DFT results

- cubic double perovskite Sr2AlNbO6, +1.5% uniaxial strain along [111]: HSE06+BSE binding energy of the first direct exciton 0.721 eV, index of refraction n at a wavelength of 589 nm accounting for electron-hole attraction 2.197
- Sc2Se3 (Immm), +0.5% uniaxial strain along [010]: HSE calculated energy gap 1.50 eV; vs lab value: unstrained Sc2Se3 (Fddd): band gap = 2.13 eV
- Na2ThP2 (P-3m1), +4.5% uniaxial strain along [0001]: HSE calculated energy gap 1.90 eV
- ZnRu2B2 (P4/mbm): r2SCAN+SOC calculated energy gap 0.00 eV
- Co3Pt6Cu2Ni (C2/m): MACE-MPA-0 (machine-learned potential) enthalpy of formation -0.07 eV atom⁻¹
- Hg3Cu (Pm-3m): r²SCAN unit-cell parameter a 4.307 Å, theoretical density 13.83 g/cm^3, mean nearest-neighbor separation 3.046 Å, average bond length from Hg to its 12 closest atoms 3.046 Å
- Rb2SnTeO6 (R3): GGA-PBEsol modulus of rigidity (Hill average) 30.58 GPa, E_VRH 78.74 GPa, C11 151.4 GPa, C12 74.52 GPa, C13 24.08 GPa
- ordered In3AsSe1.5S0.5 (C2): r²SCAN mean atomic volume 23.7 A^3/atom
- MgNi2Ga (P4/mmm): vdW-DF-cx (remark: without LO-TO splitting) highest phonon wavenumber at q = 0 (without LO–TO splitting) 348 1/cm
- MgTaRh2 (I4/mmm): HSE density of states within about 0.2 eV of the Fermi energy 0.263 states/eV per atom, avg. Fermi velocity v_F 7.151 10⁵ m/s
- LaPdZnGe2 (I-4m2), +2% biaxial strain in the (110) plane, other dimensions held: PET-MAD-S 1.6 (machine-learned potential) (remark: without LO-TO splitting) highest phonon wavenumber at q = 0 (without LO–TO splitting) 194 1/cm
- RbAuS (Cmcm), on the lattice of KAuS: evGW0@PBEsol calculated energy gap 3.16 eV
- ordered Zr0.5Hf0.5SeTe (P2/m): rev-vdW-DF2 density of states within about 0.2 eV of the Fermi energy 0.161 states/eV per atom
- RbLiCdO2 (C2/m): HSE calculated energy gap 2.64 eV
- CuAl2 (Cmmm): GGA-PBEsol mean atomic volume 14.2 A^3/atom; vs lab value: CuAl2 (I4/mcm): volume = 14.96 Å³/atom (diffraction)
- BaAl2Te4 (P4/nbm): PBEsol+D3(BJ) enthalpy of formation -0.86 eV atom⁻¹
- Ag2CuAsSe4 (I-4): HSE enthalpy of formation -0.19 eV atom⁻¹
- CsAuO2 (C2/m): HSE mean atomic volume 21.1 A^3/atom
- ordered Ta0.5Nb0.5CoSi (P-4m2): RPA@r2SCAN E_mix (ref. NbCoSi and TaCoSi, both F-43m) -0.453 meV per atom
- ordered ZnS0.25Se0.5Te0.25 (I-42m): GGA-PBEsol (remark: doubtful) static k value 10.5
- Ga5N3Sb2 (R3m): r²SCAN enthalpy of formation -0.20 eV atom⁻¹
- ordered In1.5Al0.5NAs (Cm): r²SCAN density of states within about 0.2 eV of the Fermi energy 0.039 states/eV per atom
- 2H-MoTe2 (P6_3/mmc), at 1 GPa: r2SCAN+rVV10 unit-cell parameter a 3.530 Å, cell parameter along the c axis 13.96 Å, theoretical density 7.739 g/cm^3, mean nearest-neighbor separation 2.718 Å, shortest center-to-vertex distance in the Te coordination polyhedron 2.718 Å, longest Te–neighbour distance in the first coordination sphere 2.718 Å; vs lab value: MoTe2 (2H, P63/mmc) at ambient pressure: a = 3.517 Å; MoTe2 (hexagonal, P63/mmc) at ambient pressure: density = 7.7 g/cm³ (298 K)
- BaMgPH (P3m1): GGA-PBEsol orientationally averaged effective hole mass (harmonic average) 0.479 m0, modulus of rigidity (Hill average) 29.57 GPa, E_VRH 72.26 GPa, C11 111.6 GPa, C12 47.12 GPa
- ordered CdSn0.5Si0.5P2 (I-42m): r²SCAN calculated direct gap E_g,dir 0.545 eV
- Ti2N2S (P-3m1): PET-OMAD-S (machine-learned potential) C44 105.8 GPa, Poisson's ratio ν_H in the Hill approximation 0.285, polycrystalline longitudinal sound velocity 8.216 km/s, polycrystalline transverse sound velocity 4.506 km/s, Debye characteristic temperature from elastic data 656.8 K
- Ca2AgGa (Fm-3m): GGA-PBEsol (remark: without LO-TO splitting) highest phonon wavenumber at q = 0 (without LO–TO splitting) 196 1/cm
- SbAsO4 (I4_1md): HSE enthalpy of formation -1.09 eV atom⁻¹
- Ca4TeSI2 (P2/m), on the lattice of Ba4TeSI2: r²SCAN (remark: without LO-TO splitting) highest phonon wavenumber at q = 0 (without LO–TO splitting) 192 1/cm
- TlMgYCl6 (P312): HSE calculated energy gap 5.72 eV
- LaCu2Al (R-3m): vdW-DF2 C13 50.19 GPa, C33 85.74 GPa, C44 22.38 GPa, Poisson's ratio ν_H in the Hill approximation 0.322, polycrystalline longitudinal sound velocity 4.304 km/s, polycrystalline transverse sound velocity 2.204 km/s
- Sr2ZnNBi (P2_1/m): GGA-PBEsol bulk elastic modulus 46 GPa